Simulation summary

In the lab, CdCO3 (R-3c) shows a bulk modulus of 98 GPa (powder, 295 K, X-ray P-V data to 7.3 GPa). According to AM05, Reuss's bound, as under hydrostatic pressure, calcite-type CdCO₃ has a bulk modulus of 91 GPa.
In experiments on Mn5Si3O12 (Ia-3d), the bulk modulus is 151.6 GPa (garnet, single crystal, K0' = 6.4, high-pressure X-ray diffraction). At the r²SCAN0 level, blythite (Mn₅Si₃O₁₂) shows a bulk modulus of 165 GPa.
In experiments on YbSe (Fm-3m), the bulk modulus is 61 GPa. According to revTPSS, rock-salt YbSe in No. 225 has a bulk modulus of 60 GPa.
In experiments on VDyO4 (I41/amd), the bulk modulus is 140 GPa (from the elastic constants). According to revTPSS, VDyO₄ in No. 141 has a bulk modulus of 135 GPa.